- CrB-type ScSi (space group Cmcm), -2% uniaxial strain along [010]: DFT (PBEsol) volume 17.4 Å³ per atom
- CaICl (space group C2/m): PET-MAD-S 1.6+D3(BJ) (machine-learned potential) volume 33.8 Å³ per atom
- WPt (space group #51): HSEsol+SOC volume 14.8 Å³ per atom
- Ta<sub>2</sub>C (space group #166): PET-OMAD-S (machine-learned potential) volume 13.8 Å³ per atom; vs measured: Ta2C (P-3m1): volume = 13.77 Å³/atom (293 K, diffraction)
- W2SeSTe2 (space group Pm): optB88-vdW volume 23.5 Å³ per atom
- CaRu<sub>2</sub>GeAs (space group #107), +1% biaxial strain in the (100) plane: hybrid DFT (HSE06) volume 18.1 Å³ per atom
- MoCu3 (space group Pm-3m): DFT (PBEsol) (remark: not the ground state) volume 12.7 Å³ per atom
- NiCuSn<sub>2</sub> (space group #164): MACE-MPA-0 (machine-learned potential) volume 18.4 Å³ per atom
- CrB4 (space group Immm), +1.6% uniaxial strain along [100]: DFT (r2SCAN) volume 7.4 Å³ per atom; vs measured: unstrained CrB4 (Immm): volume = 7.45 Å³/atom (diffraction)
- Rb<sub>2</sub>Li<sub>2</sub>SnO<sub>4</sub> (space group #12): DFT (PBEsol) volume 13.5 Å³ per atom
- WRh<sub>3</sub> (space group #221): PET-OMat-S (machine-learned potential) volume 14.4 Å³ per atom; vs measured: WRh3 (P63/mmc): volume = 14.00 Å³/atom (diffraction)
- Ta<sub>2</sub>MoCu<sub>6</sub>Al<sub>3</sub> (space group #65): MACE-MPA-0 (machine-learned potential) volume 13.5 Å³ per atom
- Au2CdSiTe4 (space group I-42m): PET-MAD-S 1.6 (machine-learned potential) volume 30.8 Å³ per atom
- Fe3Al2Si (space group P4/mmm): HSE12 (remark: doubtful) volume 11.6 Å³ per atom
- AlIn2Se2O2 (space group C2/m): DFT (r2SCAN) volume 17.6 Å³ per atom
- Na2PdC2 (space group P-3m1), -2.4% uniaxial strain along [0001]: DFT (PBEsol) volume 17.7 Å³ per atom
- rhombohedral graphite (C), +2% uniaxial strain along [11-20]: DFT (LDA) volume 8.7 Å³ per atom; vs measured: unstrained C (R-3m): volume = 8.74 Å³/atom (diffraction)
- Sr<sub>2</sub>HfAlO<sub>6</sub> (space group #225): rMS-RPBEl volume 12.7 Å³ per atom
- Ca<sub>2</sub>Mn<sub>2</sub>Rh<sub>2</sub>As<sub>3</sub>P (space group #5): DFT (PBEsol) (remark: doubtful: it relaxed to a cell whose proportions differ from the given one's by over 8%) volume 16.5 Å³ per atom
- In<sub>2</sub>AlAsSb<sub>2</sub> (space group #156): PET-OMat-S (machine-learned potential) volume 32.0 Å³ per atom
- CaAlAsO (space group P63mc): DFT (PBEsol) volume 18.4 Å³ per atom
- half-Heusler TiIrAs, -1% biaxial strain in the (001) plane: DFT (LDA) volume 16.4 Å³ per atom
- HP-Bi<sub>2</sub>O<sub>3</sub> (space group #159): DFT (PBEsol) volume 15.4 Å³ per atom; vs measured: Bi2O3 (P-421c): volume = 16.91 Å³/atom (diffraction)
- KLiSnS<sub>2</sub> (space group #12): DFT (r2SCAN) volume 26.8 Å³ per atom